Simulation summary

Task: estimate the HSE06 hybrid DFT result for trigonal CoAs$_2$O$_6$ [#162].
Answer: calculated smallest direct band-gap energy E$_g$,dir 4.03 eV and calculated E$_g$ (with SOC) 3.98 eV

Q: What does G₀W₀@r2SCAN (with r2SCAN's spin-orbit coupling added) give for monoclinic SrSI [#12]?
A: The minimum vertical band gap from one-shot GW with spin-orbit coupling is 4.75 eV and the calculated E$_g$,dir − E$_g$ (G0W0+SOC) is 0.03 eV.

Q: What does learned potential, on a structure that it relaxed and DFT didn't give for cubic Tl$_2$Mn$_2$O$_7$ (111) [#227]?
A: The chlorine adsorption energy predicted by a machine-learning interatomic potential on a structure optimised by the potential rather than by DFT is 0.04 eV.

Task: estimate the rev-vdW-DF2 result for trigonal Dy$_3$P$_2$ [#164].
Answer: mass density 7.26 g/cc, ΔE vs. competing phases 49 meV per atom and total DOS at the Fermi energy 0.36 per eV per atom

Task: estimate the r2SCAN meta-GGA result for monoclinic Ca$_4$Hf$_4$O$_{11}$ (10$\bar{1}$) [#6] (remark: may be polar).
Answer: surface energy σ 1.35 J m⁻²

Measurements on Ta2N (P-31m) find a formation enthalpy of -270.7 kJ/mol, or -0.9352 eV/atom (298.15 K, combustion bomb calorimetry).
Task: estimate the r2SCAN meta-GGA result for hexagonal ditantalum nitride [#162].
Answer: formation energy from the elements -1.03 eV atom⁻¹

Q: What does DFT (PBEsol) give for HfNb5C6 [C2/m]?
A: The mean atomic volume is 11.2 Å³ per atom.

Experimentally, Na3BN2 (P21/c) has a volume of 13.87 Å³/atom (diffraction).
Q: What does r2SCAN meta-GGA give for monoclinic Na$_3$BN$_2$ [#14]?
A: The mean atomic volume is 13.6 Å³ per atom.

Q: What does r2SCAN+D4 give for monoclinic TaXe$_{15}$N$_{16}$H$_{16}$O$_{48}$F$_{32}$ [#8]?
A: The mass density is 3.30 g/cc and the ΔE vs. competing phases is 150 meV per atom.

Task: estimate the r2SCAN meta-GGA result for tetragonal Zr$_2$Cu$_2$In (110) [#136].
Answer: surface energy σ 1.84 J m⁻²

Q: What does r2SCAN meta-GGA give for monoclinic Pd$_4$B (021) [#15]?
A: The surface energy σ is 1.56 J m⁻².

Task: estimate the r2SCANh result for orthorhombic Cd$_2$BeO$_3$ [#36].
Answer: calculated electronic band gap 1.97 eV